{"compound": "ramsdellite TiO2", "space_group": "Pnma", "method": "HSE", "mean atomic volume [Å^3/atom]": 11.4, "measured": "volume = 11.43 Å³/atom (diffraction)"}
{"compound": "trigonal KNaPH", "space_group": "P3m1, #156", "method": "MACE-MPA-0 (machine-learned potential)", "Voigt–Reuss–Hill shear modulus [GPa]": 9.15, "Young's modulus (Voigt–Reuss–Hill average) [GPa]": 23.82, "elastic stiffness coefficient c11 [GPa]": 49.20, "elastic stiffness coefficient c12 [GPa]": 24.81, "elastic stiffness coefficient c13 [GPa]": 6.85, "elastic stiffness coefficient c33 [GPa]": 24.31}
{"compound": "tetragonal Nb2PtNi", "space_group": "I4/mmm, #139", "method": "PET-OMat-S (machine-learned potential)", "Voigt–Reuss–Hill shear modulus [GPa]": 83.39, "Young's modulus (Voigt–Reuss–Hill average) [GPa]": 219.8, "elastic stiffness coefficient c11 [GPa]": 253.3, "elastic stiffness coefficient c12 [GPa]": 203.7, "elastic stiffness coefficient c13 [GPa]": 138.0, "elastic stiffness coefficient c33 [GPa]": 342.9}
{"compound": "tetragonal Fe2B", "space_group": "I4/mcm", "system": "at 16 GPa", "method": "v2-sregTM", "DOS within ~0.2 eV of EF [states/eV per atom]": 0.627, "near-EF spin polarization [%]": -14.74, "largest atomic spin magnetic moment [μB]": 1.986, "measured": "Fe2B (tetragonal CuAl2-type, I4/mcm) at ambient pressure: ordered moment = 1.9 μB (for Fe)"}